Simulation summary

Q: What does hybrid DFT (HSE06) give for Ga1 O56 Y15 Zr16 (No. 166)?
A: The theoretical bandgap is 4.1 eV.

Q: What does DFT (r2SCAN) give for Ti3WC4 (I4/mmm)?
A: The heat of formation is -0.8 eV per atom.

Q: What does r2SCAN+rVV10 give for Ag2 Bi1 Y5(001) (No. 140)?
A: The WF is 3.6 eV.

Task: estimate the DFT (r2SCAN) result for Ti2Ni3Ge (P63/mmc).
Answer: largest atom-resolved magnetic moment 0.65 μB, μ<sub>0M</sub> 0.28 T, absolute spin polarisation at the Fermi level 51 % and energy gain of the FM state over the most stable alternative spin configuration 13 meV per magnetic atom

Task: estimate the DFT (r2SCAN) result for V6ReGa (Pm-3).
Answer: elastic shear modulus 87 GPa and elastic modulus (E) 230 GPa

Experimentally, K2O (Fm-3m) has a volume of 22.22 Å³/atom (diffraction).
Q: What does hybrid DFT (HSE06) give for antifluorite potassium oxide?
A: The cell volume per atom is 22 Å³ per atom.

Q: What does DFT (r2SCAN) give for C1 N1 Ti4 (No. 74)?
A: The elastic shear modulus is 58 GPa and the elastic modulus (E) is 154 GPa.

Q: What does hybrid DFT (HSE06) give for In20 La11 O48 Sb1 (No. 22)?
A: The theoretical bandgap is 2.8 eV.

Q: What does DFT (PBEsol) give for V5Se4 (I4/m)?
A: The cell volume per atom is 15 Å³ per atom.

Task: estimate the DFT (r2SCAN) result for CrBe16Sn7Ge8As32 (P-4).
Answer: net magnetic moment μ 0.0 Bohr magnetons per atom

Task: estimate the hybrid DFT (HSE06) result for Ag1 Ca1 H6 Rh1 (No. 216).
Answer: theoretical E<sub>g</sub>^dir 4.64 eV

Q: What does hybrid DFT (HSE06) give for lithium thiocyanate (No. 62)?
A: The theoretical bandgap is 4.8 eV.

In the lab, MgTiO3 (R-3) shows a band gap of 3.7 eV (298 K).
Task: estimate the hybrid DFT (HSE06) result for geikielite (magnesium titanate) (No. 148).
Answer: theoretical bandgap 5.4 eV

Task: estimate the the study of a defect in DD-RSH-CAM (with r2SCAN's lattice and size correction) result for a sulfur vacancy (V<sub>S</sub>) in S3 Se1 Zn4 (No. 160).
Answer: DD-RSH-CAM acceptor ionisation energy of the defect, measured from the valence band edge 2.97 eV, depth of the deepest CTL from the closest band edge (DD-RSH-CAM functional) 1.52 eV and anion-vacancy donor transition level below E<sub>C</sub> calculated with DD-RSH-CAM 1.76 eV

Task: estimate the DFT (LDA) result for Al1 C3 Ti4 (No. 194).
Answer: theoretical bandgap 0.0 eV

Q: What does the study of adsorption in HSE06 (starting from r2SCAN's structures) give for As1 Nb2 Ni1(100) (No. 11)?
A: The adsorption energy E<sub>ads</sub> of H at the HSE06 level is -0.87 eV.

Q: What does r2SCAN+rVV10 give for Sc4Sb3Se (R-3m)?
A: The elastic shear modulus is 46 GPa and the elastic modulus (E) is 115 GPa.

Task: estimate the r2SCAN+rVV10 result for Ba3 Bi2 Mg1 O9(11-23) (No. 194) (remark: may be polar).
Answer: γ<sub>surf</sub> 1.3 J/m2

Task: estimate the DFT (r2SCAN) result for Mo1 Ni8 (No. 139).
Answer: net magnetic moment μ 0.2 Bohr magnetons per atom

Task: estimate the LDA against the same mixture relaxed again result for L21 CeCu2In (compare: mixture).
Answer: LDA decomposition energy (compound minus competing-phase mixture) 13 meV per atom

Task: estimate the r2SCAN+rVV10 result for Hf1 P1 Si1(111) (No. 129).
Answer: γ<sub>surf</sub> 1.7 J/m2

Task: estimate the r2SCAN+rVV10 result for Hg2 Mg1 Te3(13-3) (No. 9).
Answer: γ<sub>surf</sub> 0.3 J/m2

Task: estimate the hybrid DFT (HSE06) result for Cu1 Gd3 O6 (No. 2).
Answer: cell volume per atom 13 Å³ per atom

Q: What does hybrid DFT (HSE06) give for Cd1 Mg5 O6 (No. 12)?
A: The theoretical E<sub>g</sub>^dir is 5.01 eV and the theoretical band gap with SOC is 4.55 eV.